DFT results

Crystal  Space group  System  expt.  Method  Remark  Result
Co5NiP3  Amm2  -  -  PET-OMat-S (machine-learned potential)  -  formation energy -0.51 eV/atom
TaW2  Fmmm  -  -  PBEsol  -  volume 16.2 Å³/atom
gallium aluminum oxide GaAlO₃  #161  Ge_Ga, substituted fraction x = 1/8  -  PBEsol  -  net spin moment of the cell 0.925 μB; largest spin moment on one atom 0.293 μB
magnesium iron fluoride MgFeF₄  #65  (010) surface, 10.2 Å thick film  -  PBEsol  -  largest spin moment on one atom 3.402 μB
w-BN  -  neutral V_N, 36-atom supercell, N-rich conditions  -  PET-OMat-S (machine-learned potential)  -  formation energy 5.51 eV
Se  #152  -  a = 4.366, c = 4.954 Å (γ, A8, 298 K), density 4.81 g/cm³ (gray (metallic), hexagonal, 293 K)  PBE+D3(BJ)  -  lattice constant a 4.040 Å; lattice constant c 5.134 Å; density 5.422 g/cm³; mean distance to the nearest neighbour 2.445 Å; mean distance from Se to its 2 nearest neighbours 2.445 Å
Zn  #225  (001) surface, 3.8 Å thick film  Zn (P63/mmc): mean surface energy 0.83 J/m² (solid-vapor, at the melting point)  PBE  doubtful: it includes the strain energy of another functional's geometry  surface energy 0.77 J/m2
rock-salt AlN  -  (110) surface, 7.2 Å thick film  AlN (F-43m): smallest direct gap 5.93 eV (film, spectroscopic ellipsometry)  PBE  -  calculated smallest direct gap 0.685 eV
iron cobalt boride FeCoB  #46  C_B, C doping level: 12.5%  -  PBEsol  -  lattice constant a 4.184 Å; lattice constant b 4.949 Å; lattice constant c 4.938 Å; mean distance from the doped site to its 10 nearest neighbours 2.114 Å; change in volume per atom -0.283 %
gallium aluminum indium antimonide Ga₃AlIn₂Sb₆  #8  -  -  r2SCAN  doubtful: the cells may differ in a second way, such as a distortion that only some of them made, so their differences needn't come from the stated change  density of states within about 0.4 eV of the Fermi level 0.378 states/eV per atom
intermetallic Co₂CuAl  #15  (001) surface, 6.2 Å thick film  -  PBEsol  -  work function 4.81 eV
ordered Sc₀.₆Ga₀.₄N  #12  (100) surface, 7.0 Å thick film  -  LDA  -  surface energy 1.82 J/m2